Compound	Space group	Functional	Volume per atom [Å^3/atom]	experimental value
LaSn	Cmcm	r²SCAN	32.3	-
orthorhombic SbSc2Se	Pbam	r²SCAN	23.4	-
monoclinic ordered CdTe0.5Se0.25S0.25	Pm	r2SCAN+rVV10	30.5	-
tetragonal Al2P4SiZn	I-42m	r²SCAN	19.7	-
hexagonal AuCa3Si4	P-6	r²SCAN	22.6	-
trigonal BiO6SbSr	P312	HSE	15.2	-
monoclinic Hf2N5V3	C2/m	r²SCAN	10.4	-
monoclinic Ca4O20Tc5	C2/c	r²SCAN	13.6	-
Ba4Pd2HfO8	Cmmm	HSE	17.1	-
CaAl2Si2-type As2BaCd2	P-3m1	r2SCAN+rVV10	27.2	-
B8 beryllium telluride	-	r2SCAN+rVV10	19.3	-
monoclinic CaO5PV	C2/c	r2SCAN+U	11.5	-
FeNi2Te	I4/mmm	r²SCAN	16.8	-
orthorhombic O5PaV	Pnma	r2SCAN+rVV10	19.8	-
antifluorite Rb2Se	Fm-3m	r2SCAN+rVV10	42.3	volume 42.97 Å³/atom (diffraction)
rhombohedral HgSe18Sn9	R3m	r2SCAN+rVV10	29.0	-